{"formula": "mercuric sulfide", "sg": "No. 62", "xc": "HSE06+D3", "average volume per atom [Å³ per atom]": 26, "measured": "HgS (F-43m): volume 25.05 Å³/atom (diffraction)"}
{"formula": "ZrTi5AlAs2", "sg": "No. 38", "xc": "DFT (PBEsol)", "average volume per atom [Å³ per atom]": 17}
{"formula": "In3BiTe2", "sg": "No. 139", "xc": "LAK", "average volume per atom [Å³ per atom]": 33}
{"formula": "MgHg2SSe2", "sg": "No. 156", "xc": "MS-PBEl", "average volume per atom [Å³ per atom]": 22}
{"formula": "Ti5Si", "sg": "No. 189", "case": "pressurized to 5 GPa", "xc": "r2SCAN meta-GGA", "average volume per atom [Å³ per atom]": 16}
{"formula": "ScTiCoZn", "sg": "No. 99", "xc": "MACE-MPA-0 (machine-learned potential)", "average volume per atom [Å³ per atom]": 16}
{"formula": "Zr2CrTi2Mn", "sg": "No. 63", "xc": "DFT (PBEsol)", "average volume per atom [Å³ per atom]": 16}
{"formula": "K5AgO2Se", "sg": "No. 123", "case": "uniaxial [001] strain of +2%", "xc": "r2SCAN+rVV10", "average volume per atom [Å³ per atom]": 28}
{"formula": "Mg2Hg2STe3", "sg": "R3m", "xc": "SevenNet-l3i5 (machine-learned potential)", "average volume per atom [Å³ per atom]": 33}
{"formula": "ordered PtIn0.2Al0.8", "sg": "No. 123", "xc": "PET-OMAD-S (machine-learned potential)", "average volume per atom [Å³ per atom]": 15}
{"formula": "InGaS3", "sg": "No. 36", "case": "uniaxial [001] strain of +1%", "xc": "rev-vdW-DF2", "average volume per atom [Å³ per atom]": 23}
{"formula": "LuCoF5", "sg": "C2/c", "xc": "r2SCAN meta-GGA", "average volume per atom [Å³ per atom]": 14}
{"formula": "C9H9ClO3", "sg": "No. 4", "xc": "r2SCAN+D3(BJ)", "average volume per atom [Å³ per atom]": 10, "measured": "volume 10.29 Å³/atom (122 K, diffraction)"}
{"formula": "ordered Mg0.2Zn0.8S0.2Te0.8", "sg": "No. 119", "case": "uniaxial [110] strain of +1.5%", "xc": "r2SCAN meta-GGA", "average volume per atom [Å³ per atom]": 28}
{"formula": "Ti2WAl2", "sg": "C2/m", "xc": "HSE06 hybrid DFT", "average volume per atom [Å³ per atom]": 16}
{"formula": "FeCo3Pd3", "sg": "Imm2", "case": "at 12 GPa", "xc": "r2SCAN meta-GGA", "remark": "doubtful: the cell's symmetry or starting geometry may have kept it from a lower structure", "average volume per atom [Å³ per atom]": 12}